Q: What does PBEsol give for cubic strontium titanium trioxide (Pm-3m, No. 221) ((001) biaxial strain, ε = +2%)?
A: The wavenumber of the lowest-lying optical phonon at the Brillouin zone centre (negative if imaginary) is -187.4 cm^-1 and the relative permittivity εr (electronic contribution, averaged over directions) is 6.410.
When unstrained SrTiO3 (cubic perovskite, Pm-3m) is measured, the electronic permittivity is 5.1 (single crystal, ellipsometry).